First-principles data

| crystal | symmetry | system | experiment | functional | remark | calculated electronic band gap [eV] |
|---|---|---|---|---|---|---|
| WMoS3Te | Imm2 | - | - | LDA | - | 0.2 |
| MoW3S2Se6 | Pm | - | - | GW (G0W0@PBE) | - | 1.1 |
| SnTiBa2O6 | Pmm2 | +1.6% uniaxial strain along [001] | - | HSE06 | - | 3.6 |
| ZrHfS2Se2 | C2 | - | - | GW (G0W0@PBE) | - | 2.8 |
| SnTa | P-3m1 | - | - | PBE | - | 0.0 |
| MoW2O9 | Cmmm | +1.5% uniaxial strain along [001] | - | HSE06@PBE | - | 1.8 |
| CuAlAsBr | I212121 | -0.8% biaxial strain in the (001) plane | - | LDA | - | 0.9 |
| PtCs2 | P63/mmc | - | - | PBE | - | 1.7 |
| CaSrO2 | P4/mmm | - | - | PBEsol | - | 3.2 |
| cubic GaSb | - | -0.75% uniaxial strain along [110] | unstrained GaSb (ZnS type, F-43m): band gap = 0.7 eV (298 K) | PBEsol | - | 0.0 |
| Al3BN4 | Pm | - | - | PBE0 | - | 6.4 |
| Ge2Si3 | R3m | - | - | B3LYP | - | 1.6 |
| Al2PAs | R3m | -1.2% biaxial strain in the (11-20) plane | - | GW (G0W0@PBE) | - | 1.9 |
| CoRhFe2 | Cmmm | - | - | r²SCAN+rVV10 | - | 0.0 |
| FeCuBaYO5 | P4mm | - | - | revPBE | - | 0.0 |
| Sn2AsF | Pmn21 | - | - | GW (G0W0@PBEsol) | - | 0.6 |
| Sn5Ge3O8 | P4mm | P4mm order with 33% unlike pairs | - | optB86b-vdW | - | 0.7 |
| Ge3Si | P63mc | - | - | HSE06 | - | 0.7 |
| Ge2Al2Se5 | P-3m1 | - | - | rev-vdW-DF2 | - | 0.0 |
| cubic perovskite TiBaO3 | - | - | band gap = 3.41 eV (thermal gap from high-temperature equilibrium conductivity (above 600 C), conductivity minimum vs PO2) | GW (G0W0@PBE) | - | 3.1 |
| GeSiO4 | Cmmm | +1% uniaxial strain along [001] | - | mBJ | - | 4.5 |
| pyrochlore La2Ti2O7 | Fd-3m | +2% biaxial strain in the (001) plane | unstrained La2Ti2O7 (monoclinic perovskite, P21): band gap = 3.8 eV | r2SCAN | - | 3.1 |
| 3R-MoSe2 | R3m | +0.75% biaxial strain in the (0001) plane | MoSe2 (R3m): optical gap = 1.54 eV (nanostructure, 1 layer, photoluminescence) | GFN1-xTB (tight binding) | doubtful: it relaxed to a cell whose proportions differ from the given one's by over 8% | 0.9 |
| Ir2TiHfSi4 | Pm | -3% uniaxial strain along [010] | - | SCAN | - | 0.0 |
| Ir5Sn7 | I4mm | +1.5% uniaxial strain along [001] | - | LDA | - | 0.0 |
| AlInZn2O5 | P63/mmc | - | - | r2SCAN | - | 2.1 |
| Pb2CGe | R3m | +1.8% shear strain between [0001] and [1-100] | - | PBEsol | - | 0.0 |
| ZrHfS4 | P-3m1 | +4.5% biaxial strain in the (0001) plane, other dimensions held | - | GW (G0W0@PBE) | - | 1.9 |
| Al2GaInP4 | P3m1 | -1.5% biaxial strain in the (0001) plane | - | PBE0 | - | 2.6 |
| Ta2O5 | I4/mmm | - | Ta2O5 (phase not stated): band gap = 4.0 eV (approximate) | HSE06@PBE | - | 3.5 |
| GaScN2 | P-4m2 | - | - | LDA | - | 1.9 |
| FeCa2H6 | Fm-3m | on the lattice of Ca2OsH6 | - | HSE06 | - | 3.8 |